Zr4PtCu (Cmmm) | MACE-MPA-0 (machine-learned potential) | wavenumber of the lowest-lying optical phonon at the Brillouin zone centre (negative if imaginary) 39.20 cm-1
Sn5Pb4Si (R3m, No. 160) | HISS | theoretical E_gap 0.00 eV
NaNbS3 (R-3) | hybrid DFT (HSE06) | theoretical smallest valence-to-conduction band gap at the same k-point 2.224 eV | direction-averaged hole mass mh (harmonic mean) 0.878 m_e | Voigt–Reuss–Hill shear modulus 15.42 GPa | Hill Young's modulus EH 40.65 GPa | elastic stiffness coefficient c11 80.89 GPa | elastic stiffness coefficient c12 37.97 GPa
SrCu3Ag2 (P6/mmm, No. 191) | DFT (r2SCAN) | bulk resistivity at room temperature 10.4 uOhm cm
Ga2SeTe2 (Cc, No. 9) | hybrid DFT (HSE06) | theoretical smallest valence-to-conduction band gap at the same k-point 2.034 eV [experimental value: Ga2SeTe2 (defect zincblende with ordered vacancy planes, F-43m): band gap 1.22 eV (optical transmission and reflectance)]
WMo5 (Cmmm, No. 65) | PET-OMAD-S (machine-learned potential) | ΔEf 0.00 eV/atom
In3Ga2As4Sb (R3m), +2% biaxial strain in the (0001) plane, other dimensions held | DFT (r2SCAN) (remark: without LO-TO splitting) | maximum zone-center phonon frequency (no LO-TO splitting) 242 cm-1
Y2Cu2Te (P-6m2, No. 187) | hybrid DFT (HSE06) | theoretical E_gap 0.00 eV
FePt3 (I4/mmm) | OFR2 | density of electronic states g(E) within roughly 0.2 eV on either side of the Fermi level 0.999 states/eV per atom | average electron speed at the Fermi level 2.801 10⁵ m/s | degree of spin polarisation around EF -3.08 % | maximum site-projected spin moment 3.241 μB [experimental value: FePt3 (Cu3Au type, Pm-3m): ordered moment 3.3 μB (for Fe, atomically ordered, neutron diffraction)]
Ga5N4P (Imm2, No. 44) | PET-MAD-S 1.6 (machine-learned potential) (remark: without LO-TO splitting) | maximum zone-center phonon frequency (no LO-TO splitting) 659 cm-1
HfSiC2 (Pmn21, No. 31) | optB88-vdW | density of electronic states g(E) within roughly 0.2 eV on either side of the Fermi level 0.160 states/eV per atom
Pb5S4Se (I4/mmm, No. 139) | DFT (r2SCAN) (remark: without LO-TO splitting) | maximum zone-center phonon frequency (no LO-TO splitting) 223 cm-1
WPtNi2 (I-4m2, No. 119) | DFT (PBEsol) | elastic stiffness coefficient c13 229.9 GPa | elastic stiffness coefficient c33 439.3 GPa | elastic stiffness coefficient c44 150.5 GPa | orientationally averaged unscreened plasma frequency 3.937 eV | intraband plasma frequency ωp (E ∥ ab) 4.519 eV | Drude ħω_p (c-axis component) 2.378 eV
IrRu2 (Immm, No. 71) | hybrid DFT (HSE06) | density of electronic states g(E) within roughly 0.2 eV on either side of the Fermi level 0.741 states/eV per atom | average electron speed at the Fermi level 6.793 10⁵ m/s
Ti4LiCu (Cmmm, No. 65), constrained to the Zr4LiCu lattice | hybrid DFT (HSE06) (remark: without LO-TO splitting) | maximum zone-center phonon frequency (no LO-TO splitting) 349 cm-1
Cu3SbTe4 (P-43m, No. 215) | SevenNet-0 (machine-learned potential) | Voigt–Reuss–Hill shear modulus 7.67 GPa | Hill Young's modulus EH 21.74 GPa | elastic stiffness coefficient c11 49.23 GPa | elastic stiffness coefficient c12 41.23 GPa | elastic stiffness coefficient c44 11.83 GPa | maximum phonon frequency at Γ (simulation cell) 167.3 cm-1